Calculated properties

When SnPt2Se6 (P-3m1) (at 8 GPa) is calculated with DFT-LDA, the density of states within about 0.2 eV of the Fermi level is 0.241 states/eV per atom.
When LiYPdPb (F-43m) is calculated with DFT-LDA, the lowest optical phonon at the zone centre (negative if imaginary) is 120.9 cm⁻¹.
We ran DFT-LDA on Mg2CdZn3Te6 (P3m1) and found that its hole mass (harmonic mean over directions) is 0.293 m_e.
Experiment gives unstrained HgS (cinnabar, P3121) a highest zone-centre phonon of 347.6 cm⁻¹ (powder, Raman spectroscopy). We ran HSE06+D3(BJ) on cinnabar (mercuric sulfide) (P3221) (+1.6% biaxial strain in (11-20), no Poisson relaxation) (remark: without LO-TO splitting) and found that its top optical phonon is 354 cm⁻¹.
When Na2AgPO4 (I-42m) is calculated with DFT (r2SCAN), the volume is 13.5 Å³ per atom.
When PbCd3S4 (I-42m) is calculated with hybrid DFT (HSE06), the calculated band gap is 2.30 eV.
In experiments on Pb (P63/mmc), the bulk modulus is 46.63 GPa (hcp, high-pressure phase, extrapolated to zero pressure, diamond anvil XRD). When hexagonal close-packed metallic lead (hexagonal close-packed starting structure) is calculated with DFT (r2SCAN), the bulk modulus is 45 GPa.
When TlK2InCl4 (P2/m) is calculated with DFT-LDA, the elastic Debye temperature is 172.3 K.